First-principles data

When Mn2Te (Cmcm) is calculated with DFT-HSE06 (remark: not the ground state), the theoretical energy gap is 0.00 eV.
When MgBeZn2S4 (I-42m) is calculated with DFT-PBEsol, the elastic constant C13 is 62.89 GPa, the elastic constant C33 is 95.51 GPa, the elastic constant C44 is 47.10 GPa, the Poisson's ratio (Voigt–Reuss–Hill average) is 0.309, the longitudinal wave velocity of the polycrystalline aggregate is 6.105 km/s and the transverse acoustic velocity v_T in polycrystalline form is 3.210 km/s.
When trirutile MgBi2O6 (-1% biaxial strain parallel to (001)) is calculated with r2SCANh, the photon energy at which the absorption coefficient reaches 10 μm⁻¹ is 2.758 eV, the optical reflectance for 589 nm light is 18.41 %, the refractive index n (λ = 589 nm) is 2.460, the optical constant k at λ = 589 nm is 0.299, the refractive index n (λ = 193 nm) is 1.925 and the optical constant k at λ = 193 nm is 0.782.
When C2H6Hg (P21/c) (at p = 1 GPa) is calculated with r2SCAN+D3(BJ), the V/N is 9.7 Å3/atom.
We ran DFT-r2SCAN on strontium orthogermanate (Fddd) (+0.8% strain applied along the [100] axis) (remark: doubtful) and found that its hole conductivity effective mass (directional harmonic mean) is 1.907 mₑ.
When Fe7AlN2 (P4/mmm) is calculated with DFT-HSE06, the theoretical energy gap is 0.00 eV.
When TaPd (P4/nmm) is calculated with DFT-HSE06, the electronic density of states near the Fermi level (within about 0.2 eV) is 0.354 states/eV per atom and the Fermi velocity averaged over the Fermi surface is 6.715 10⁵ m/s.
When ScGaO3 (C2/c) is calculated with SevenNet-l3i5 (machine-learned potential) (remark: without LO-TO splitting), the highest phonon wavenumber at q = 0 (without LO–TO splitting) is 692 cm⁻¹.
When Ca4TiN4 (P-1) is calculated with DFT-PBEsol, the theoretical energy gap is 1.55 eV.
When tetragonal barium dioxide is calculated with PET-OMat-S (machine-learned potential), the V/N is 17.3 Å3/atom. When it is measured, the volume is 16.52 Å³/atom (diffraction).
We ran DFT-HSE06 on MgCdZnSe3 (P63mc) (at p = 6 GPa) and found that its theoretical energy gap is 2.35 eV.
We ran DFT-PBEsol on YRu2Zn3 (P6/mmm) (remark: without LO-TO splitting) and found that its highest phonon wavenumber at q = 0 (without LO–TO splitting) is 284 cm⁻¹.